LaOsSiH2 (P63/mmc); PBEsol; formation energy from the elements: -0.60 eV per atom
Al6RbSi2F27 (P-6m2, No. 187); r2SCAN; bulk modulus: 39 GPa
In26WLiP26(001) surface (Cm, No. 8); r2SCAN; γ_surf: 0.75 J m-2
Ti3Hf6C2N6 (P-31m, No. 162); r2SCAN; formation energy from the elements: -1.60 eV per atom
Au2SiS3 (C222, No. 21); r2SCAN+rVV10; net magnetic moment μ: 0.00 μB per atom
Fe2MnMg2H10 (P1, No. 1); r2SCAN; bulk modulus: 72 GPa
rock-salt ThGe; r2SCANh; ρ: 8.97 g cm⁻³; ΔE vs. competing phases: -164 meV atom⁻¹; vs experimental value: density = 9.15 g/cm³ (NaCl type, pycnometry)
MgNaB13C (Ima2, No. 46), hydrogen interstitial; r2SCAN+rVV10, against HSE06's band edges; donor ionization energy ΔED from the conduction band edge: 0.74 eV; acceptor level position above Ev: 2.36 eV; trap depth of the deepest defect level, relative to the nearest band edge: 0.74 eV
Rh15OsAs8 (P-42m, No. 111); r2SCAN; formation energy from the elements: -0.45 eV per atom
Ga2Al7As9 (P3m1); r2SCAN+rVV10; cell volume per atom: 22.7 A^3/atom
MnAs2O4 (P42/mbc); r2SCAN+U; ρ: 4.20 g cm⁻³; ΔE vs. competing phases: 18 meV atom⁻¹
IrNi2Re3 (Pmma, No. 51); r2SCAN; shear modulus of elasticity: 140 GPa; Young's modulus: 370 GPa
Ta6Ba7O21(0001) surface (R-3m, No. 166); r2SCAN (remark: on the first side of (0001), next to O and Ta); energy of dissociatively adsorbed H2 with adjacent fragments, using the r²SCAN functional: 1.86 eV
NaCl-type BaO; SCAN; ρ: 6.00 g cm⁻³; vs experimental value: density = 6.09 g/cm³ (halite, calculated from molar volume)
Li2Ba2CdTe3F2 (Imm2); r2SCAN; cell volume per atom: 26.9 A^3/atom
AlNi5Fe3 (Cmmm, No. 65), hydrogen interstitial; r2SCAN; single-atom hydrogen binding energy in the host: -0.11 eV; excess volume of the cell with one added H atom over the pristine cell: 2.1 Å3; H-induced change in net cell magnetic moment (one atom added): -0.50 Bohr magnetons; decrease in total magnetic moment on adding one H atom: 0.50 Bohr magnetons
CoFeAs (F-43m, No. 216), compare: mixture; PBEsol; PBEsol band gap: 0.00 eV
Ta4GeC3 (R-3m, No. 166); r2SCAN; calculated bandgap energy: 0.00 eV
SnBaO3 (P6_3/mmc, No. 194); HSE06; calculated bandgap energy: 3.61 eV; vs experimental value: SnBaO3 (perovskite, Pm-3m): band gap = 3.1 eV
CoZnS2 (I-42d, No. 122); r2SCAN+rVV10; maximum local magnetic moment: 2.24 Bohr magnetons; spontaneous magnetization: 0.00 T; FM stabilisation energy against the most favourable competing order: -120 meV per magnetic atom
Bi2CaO6 (P-31m, No. 162); HSEsol; formation energy from the elements: -1.36 eV per atom
Os2K2O9 (C2/c, No. 15); HSE06; calculated minimum direct band gap: 2.95 eV
CaSm2Gd5N8 (I4/mmm); r2SCAN; formation energy from the elements: -1.63 eV per atom
ZnCu2Ti (Fm-3m, No. 225); r2SCAN; formation energy from the elements: -0.19 eV per atom
perovskite LuLaO3; r2SCAN; cell volume per atom: 14.7 A^3/atom
Al2RuCo (Fm-3m, No. 225); r2SCAN; average energy of a set of vacancies: 2.12 eV
vuorelainenite (V2MnO4); r2SCAN; cell volume per atom: 10.8 A^3/atom; vs experimental value: volume = 11.04 Å³/atom (diffraction)
In4Cd4Pd4IrLi3(110) surface (Fm-3m, No. 225); r2SCAN; non-dissociative CH4 adsorption energy with the r2SCAN functional: -0.08 eV
Cu2Ca4BaN4 (P4/ncc, No. 130); HSE06; calculated bandgap energy: 1.20 eV
Co4FeMn3As2 (I4/mmm, No. 139); r2SCAN; maximum local magnetic moment: 3.85 Bohr magnetons; spontaneous magnetization: 0.00 T; magnitude of the spin polarisation P at the Fermi energy: 0.00 %; FM stabilisation energy against the most favourable competing order: -18 meV per magnetic atom
Sr4NiGe3Te4O24 (P312); HSE06; calculated bandgap energy: 3.76 eV
HfYKS4 (Cmcm, No. 63); r2SCAN; net magnetic moment μ: 0.00 μB per atom